1. orthorhombic arsenic in Cmce: PBE+D3(BJ) bulk modulus B0 38 GPa [expt.: As (R-3m): bulk modulus 41.2 GPa (single crystal, single-crystal X-ray diffraction in helium at room temperature)]